Calculated properties

Formula  Symmetry  System  experiment  Theory  Remark  Result
Al5Rh  R-3c  -  -  MACE-MPA-0 (machine-learned potential)  -  volume 14.9 Å³/atom
HfV3O8  P2/m  -  -  PET-OMat-S (machine-learned potential)  -  volume 10.9 Å³/atom
NaLuSSe  I41md  -  -  PBE+D3  -  hole mass (harmonic mean over directions) 0.509 m_e
Zr3HfC4  Pm-3m  -  -  AM05  -  density of states within about 0.2 eV of the Fermi level 0.134 states/eV per atom
TiOTe  P3m1  -  -  GGA-PBE  -  formation energy -1.72 eV/atom
Al8Cu2NiTi  P422  +2.4% isotropic strain within the (110) plane  -  WC  -  density of states within about 0.4 eV of the Fermi level 0.453 states/eV per atom
Au2Th  P6/mmm  -  volume = 22.06 Å³/atom (diffraction)  r²SCAN  -  volume 22.7 Å³/atom
NiCo8Fe2Mn  Cmm2  (001) in-plane biaxial strain of -3.6%, no out-of-plane cell relaxation  -  GGA-PBE  doubtful  energy relative to the unstrained cell 39.27 meV/atom
BiNbSrNaO6  F-43m  -  -  revPBE  -  density of states within about 0.2 eV of the Fermi level 0.174 states/eV per atom
ZnCaSeTe  R3m  P = 3 GPa  -  HSE06@PBE  -  calculated band gap 1.36 eV
MnCdTe2  P-3m1  -3% uniaxial strain parallel to [0001]  -  LDA  -  volume 23.8 Å³/atom
NbZr2HfO8  Pmm2  -  -  PET-OMat-S (machine-learned potential)  -  lowest optical phonon at the zone centre (negative if imaginary) 27.69 cm⁻¹
Sn2RbPCl6  P4/mmm  +2.4% isotropic strain within the (100) plane  -  GGA-PBEsol  -  density of states within about 0.2 eV of the Fermi level 1.430 states/eV per atom; energy relative to the unstrained cell 7.166 meV/atom; mean in-plane stress, positive in tension 1.483 GPa
TiSi  Cmmm  +4.5% biaxial strain in the (001) plane, other dimensions held  -  LDA  -  lowest optical phonon at the zone centre (negative if imaginary) 89.16 cm⁻¹
NiCoO4  R-3m  -4.5% strain along the [11-20] axis, no transverse cell relaxation  -  PBE+D3(BJ)  -  mean distance to the nearest neighbour 1.853 Å; shortest distance from Co to its first shell of neighbours 1.851 Å; longest distance from Co to its first shell of neighbours 1.871 Å
wurtzite AlP  P63mc  +3% uniaxial strain parallel to [1-100]  -  GGA-PBEsol  -  energy relative to the unstrained cell 6.930 meV/atom; uniaxial stress, positive in tension 3.592 GPa
HfWSi2  P-6m2  lattice fixed to that of WTiSi2  -  r²SCAN  without LO-TO splitting  highest zone-center phonon frequency 450 cm-1
beta-PdH  -  (001) in-plane biaxial strain of +1.6%, no out-of-plane cell relaxation  -  r²SCAN  -  density of states within about 0.2 eV of the Fermi level 0.236 states/eV per atom; mean Fermi velocity 7.735 10⁵ m/s; energy relative to the unstrained cell 4.864 meV/atom; mean in-plane stress, positive in tension 5.628 GPa
alpha-AlLiO2  -  +1.6% uniaxial strain parallel to [1-100]  -  vdW-DF-C09  without LO-TO splitting  highest zone-center phonon frequency 715 cm-1
MoSSe  -  two-dimensional structure, both in-plane lattice constants changed by +4.8%  -  r²SCAN  -  ionization energy 5.59 eV
MgZn  P63/mmc  +2.4% uniaxial strain along [0001], other dimensions held  -  GGA-PBE  -  density of states within about 0.4 eV of the Fermi level 0.343 states/eV per atom; uniaxial stress, positive in tension 1.383 GPa
ScAlN2  P3m1  at 3 GPa  -  GGA-PBE  -  static dielectric constant 11.6
InAlP2  P-4m2  +1% uniaxial strain along [001]  In0.5Al0.5P (zincblende random alloy, F-43m): smallest direct gap = 2.6 eV (film, low-temperature optical absorption)  r²SCAN+rVV10  -  calculated smallest direct gap 2.114 eV
W2AgO6  Fm-3m  -  -  GGA-PBE  -  density of states within about 0.2 eV of the Fermi level 0.156 states/eV per atom
Ni2PtFe  Cmmm  -  -  GGA-PBEsol  -  density of states within about 0.2 eV of the Fermi level 1.042 states/eV per atom; mean Fermi velocity 2.766 10⁵ m/s; spin polarisation near the Fermi level -60.00 %; largest spin moment on one atom 2.900 μB; Drude plasma energy (mean over directions) 5.581 eV; resistivity times mean free path, ρλ (mean over directions) 7.270 10⁻¹⁶ Ω m²
GaIn3Te4  I422  -3% isotropic strain within the (110) plane  -  r²SCAN  -  volume 30.9 Å³/atom
NbInO4  Cmmm  +3.6% isotropic strain within the (010) plane  -  HSE06@PBE  -  calculated smallest direct gap 3.819 eV
BiAg3  Pm-3m  -  -  PET-OMAD-S (machine-learned potential)  -  volume 19.6 Å³/atom
Pd2Se3S  P21  +2% biaxial strain in the (001) plane  -  TPSS  -  density of states within about 0.4 eV of the Fermi level 0.338 states/eV per atom
Ga2PAs  Pmn21  +1% isotropic strain within the (001) plane  -  GGA-PBEsol  -  volume 21.5 Å³/atom
Pd3Ni5  P2/m  +0.75% shear strain between [100] and [010]  -  GGA-PBEsol  -  net magnetic moment 0.56 μB/atom
PtPdSbP  P3m1  -  -  PET-OMAD-S (machine-learned potential)  -  elastic constant C11 149.5 GPa; elastic constant C12 106.8 GPa; elastic constant C13 128.5 GPa; elastic constant C33 172.9 GPa; elastic constant C44 -70.89 GPa